Calculated properties

compound	symmetry	system	theory	remark	result	experiment
Mg4ZnO5	C2/m	(100) surface, 4.3 Å film	r2SCAN+rVV10	-	ionization potential 4.53 eV	-
zinc-blende ZnS	-	-	PBEsol	-	mean atomic volume 19.2 Å³/atom	volume = 19.78 Å³/atom (diffraction)
ordered InSe0.5S0.5	P63mc	two-dimensional crystal, 3L	PBE+D3	doubtful	ionization potential 5.44 eV	-
CdCl2-type cadmium bromide	-	two-dimensional crystal, 3L	HSE06	-	calculated minimum vertical band gap 4.184 eV	bulk CdBr2 (R-3m): band gap = 4.47 eV
HfO2	Pca21	(010) surface, 5.1 Å film	HSE06@PBE	-	calculated minimum vertical band gap 5.278 eV	bulk HfO2 (monoclinic, P21/c): smallest direct gap = 5.61 eV (powder, 300 K, diffuse reflectance)
MnCoAs	P4/nmm	(100) surface, 9.0 Å film	PBEsol	-	work function φ 4.56 eV	-
Al2AsP	Pmc21	(010) surface, 13.6 Å film	PBEsol	-	CBM depth below vacuum 4.09 eV	-
chalcopyrite AgInS2	I-42d	(110) surface, 6.2 Å film	PBEsol+D3(BJ)	doubtful: it includes the strain energy of another functional's geometry	surface formation energy 0.66 J/m2	-